Calculated properties

Ca2TiS2Se2 in I4/mmm, tetragonal | GGA-PBEsol | atomic volume: 22.5 Å³/atom
YO2 in C2/m | r²SCAN | atomic volume: 12.9 Å³/atom [measured: YO2 (P21/c): volume = 17.16 Å³/atom (diffraction)]
NbCo2Ag in Fm-3m, cubic | TM | atomic volume: 13.3 Å³/atom
LaCuSe in P4/nmm | GGA-PBEsol | atomic volume: 23.7 Å³/atom